NaSnN in P63mc, No. 186 / DFT (r2SCAN) / lattice parameter a 3.333 angstrom / c-axis length 10.86 angstrom / ρ_calc 4.949 g/cm^3 / mean nearest-neighbor separation 2.296 angstrom [experiment: a = 3.331, c = 10.892 Å (220 K, diffraction)]
MgAg2 in Immm, No. 71, -1.5% uniaxial strain along [001] / DFT (LDA) / lattice parameter a 3.023 angstrom / lattice parameter b 3.822 angstrom / c-axis length 8.584 angstrom / ρ_calc 8.037 g/cm^3 / mean nearest-neighbor separation 2.825 angstrom / minimum distance from Mg to its nearest neighbors 2.825 angstrom